r2SCAN+DMFT at 600 K with a fixed double counting gives eta-W6Fe6C (double counting: fixed, bands: r2scan, kelvin: 600) a change in resistivity ρ on lowering the assumed scattering rate from Γ to Γ/10 of 43 % and a paramagnetic-state electron thermal conductivity at 600 K from dynamical mean-field theory of 18.9 W m-1 K-1.
r2SCAN predicts that SmPd5Ag4 (Cmmm) has a phonon-limited resistivity at 300 K along the most conductive direction (r2SCAN) of 4.73 μΩ-cm, a ρ_max/ρ_min over crystal directions in r2SCAN of 1.83, a Ziman resistivity ρe-ph at T = 77 K (r²SCAN) of 1.15 μΩ-cm, a r2SCAN phonon-limited TCR at 300 K of 0.350 % per K, a Drude momentum relaxation time at T = 300 K calculated with r²SCAN of 44.9 fs and an unscreened plasma frequency ωp from the r²SCAN functional of 4.21 eV.
r2SCAN gives palladium disulfide (PdS2) (Pnnm) a volume per atom of 17.8 Å³/atom. In the lab, PdS2 (Pbca) shows a volume of 18.99 Å³/atom (diffraction).
HSEsol predicts that CsCuZnTiSe4 (Ama2) has a volume per atom of 27.7 Å³/atom.
PBEsol predicts that CuNi5S4 (C2) has a shear modulus μ of 56 GPa and a Young's modulus (Y) of 148 GPa.
r2SCAN+rVV10 predicts that the (10-17) face of BiInS2 (R-3m) has a surface formation energy of 0.35 J/m².
r2SCAN+U predicts that KFePtO4 (P2/c) has a mass density of 5.72 g/cm^3 and an energy relative to the most stable decomposition products of -16 meV/atom.
r2SCAN gives the (110) face of BC8 silicon (remark: perhaps lowered by a distortion) a surface formation energy of 1.17 J/m². Experimentally, Si (Fd-3m) has a surface energy of 1.81 J/m² (single crystal, (110) face, double cantilever beam).
Boltzmann equation in r2SCAN predicts that ZnIn2SnP4 (I-42m) has a relative coherence contribution to the lattice thermal conductivity at 300 K (BTE, r2SCAN) of 0.18 %, a max-to-min anisotropy ratio of the phonon thermal conductivity at 300 K from r²SCAN BTE calculations of 1.01, a lowest principal lattice thermal conductivity at 300 K from the phonon Boltzmann equation with r2SCAN force constants of 38.14 W m-1 K-1, a mean phonon Γ/ω at 300 K (r2SCAN BTE) of 0.33 % and a mean phonon thermal conductivity at 300 K calculated with the r2SCAN functional of 38.31 W m-1 K-1.
r2SCAN+rVV10 gives InO(NO3) (P2/c) an E_form of -0.91 eV per atom.
r2SCAN gives Cs4RbSiBiAs2 (P21/m) a net magnetization of 0.00 Bohr magnetons per atom.
r2SCAN gives ordered LuInTe1.6Se0.4 (R-3m) an E_form of -1.13 eV per atom.